DFT results

| crystal | symmetry | theory | cell volume per atom [Å³ per atom] | experiment |
|---|---|---|---|---|
| rhombohedral Tl₃AsSe₃ | R3m | r2SCAN+D3 | 29 | volume = 28.50 Å³/atom (diffraction) |